DFT results

Ca2MgPt2Al3 (#8); r2SCAN; atomic volume 21 A^3/atom
GaNb4Se4S4 (#216); r2SCAN; mean local plus induced spin moment per Nb atom 0.21 Bohr magnetons
Y3NiAl3Sn2 (#189); r2SCAN; Ni–Al nearest-neighbor distance 2.65 Å; Y–Ni nearest-neighbor distance 2.79 Å; Al–Sn nearest-neighbor distance 2.93 Å
Zn3Mn2Ta6O20 (#1); r2SCAN+U; atomic volume 12 A^3/atom
Cd2(AsO4)F (C2/c); r2SCAN; atomic volume 14 A^3/atom [expt.: volume 14.01 Å³/atom (diffraction)]
Nb2Co3Ga2 (#160); r2SCAN; average QTAIM charge of Nb 1.15 e; average QTAIM charge of Co -0.72 e; average QTAIM charge of Ga -0.08 e
YbRhIn (#62); r2SCAN; CIELAB lightness L* 79; color coordinate a* 0.00; yellowness (b*) 3; C*ab 3
CuInZrSe2S (#63); r2SCAN; distance to the convex hull 48 meV/atom; cohesive energy per atom 4.36 eV per atom; theoretical density 5.69 g cm⁻³
NaMo2O2(PO4)(P2O7) (#14); r2SCAN+U; elastic stiffness constant C11 219 GPa; elastic stiffness constant C12 7.7 GPa; elastic stiffness constant C13 25.7 GPa; elastic stiffness constant C22 100 GPa; elastic stiffness constant C23 44.5 GPa; elastic stiffness constant C33 76.2 GPa
C13H9ClCu2N4 (#2); HSE06; theoretical minimum vertical gap between the valence and conduction bands 2.79 eV; theoretical fundamental gap including spin–orbit effects 2.74 eV
YCoC (#123); r2SCAN; reflectance (λ = 450 nm) 46 %; reflectance (λ = 550 nm) 45 %; reflectance (λ = 633 nm) 48 %; reflectance (λ = 650 nm) 49 %
Ca3Ag2Ga4 (#12); r2SCAN; elastic stiffness constant C46 -4.9 GPa
K3WO(SH)S3 (#31); r2SCAN+rVV10; band gap pressure coefficient -55.8 meV/GPa; theoretical band-gap deformation potential dE_g/d ln V 1.20 eV; theoretical logarithmic volume derivative of the minimum direct bandgap 1.20 eV; incompressibility K 21.6 GPa
DyTl (#221); r2SCAN; formation enthalpy -0.5 eV per atom
Ir3Ga4 (#166); r2SCAN; N_5d(EF) of Ir in states/(eV·Ir atom) 0.59; N_4s(EF) of Ga in states/(eV·Ga atom) 0.035; N_4p(EF) of Ga in states/(eV·Ga atom) 0.23
K3Cu2ZnF9 (#5); r2SCAN+U; Vzz at the Cu nucleus -24.2 ×10²¹ V/m²; Cu-site field-gradient asymmetry parameter 0.71; unsigned quadrupole coupling constant (QCC) of Cu 129 MHz; highest nuclear quadrupole resonance frequency of copper 69.7 MHz; Vzz at the Zn nucleus 0.72 ×10²¹ V/m²; Zn-site field-gradient asymmetry parameter 1
V6CrAl (Pm-3); r2SCAN; density of electronic states at εF 0.83 per eV per atom
Sc5In (#8); r2SCAN; plasma frequency ωp 1.43 eV; Fermi velocity vF (rms) 1.73 ×10⁵ m/s; figure of merit ρ0λ 45.7 ×10⁻¹⁶ Ω m²; lowest free-carrier plasma energy 0.85 eV; max. plasma freq. 2.13 eV; ρλ product along the best axis 22.5 ×10⁻¹⁶ Ω m²
ScIr2Zn (#123); r2SCAN; average QTAIM charge of Sc 1.63 e; average QTAIM charge of Ir -1.09 e; average QTAIM charge of Zn 0.55 e
Ca2Cu4ZnGa3 (#115); r2SCAN; real part of the dielectric function at 633 nm -14; ε2 at 633 nm 13
Zr3Co2Zn9 (#71); r2SCAN; Co local moment 1.41 Bohr magnetons
BaSrSiS4 (#11); r2SCAN+rVV10; average Bader volume of Ba 26.9 Å^3; average Bader volume of Sr 18.6 Å^3; average Bader volume of Si 5.4 Å^3; average Bader volume of S 31.8 Å^3
AgBiTeSe (#186); r2SCAN+rVV10 shifted to the HSE06 gap; ordinary index no at 589 nm (E ⊥ c) 5.21; index of refraction along c at a wavelength of 589 nm 4.61
CsZnPO4 (#33); r2SCAN; P–O nearest-neighbor distance 1.53 Å; Zn–O nearest-neighbor distance 1.93 Å; Cs–O nearest-neighbor distance 3.03 Å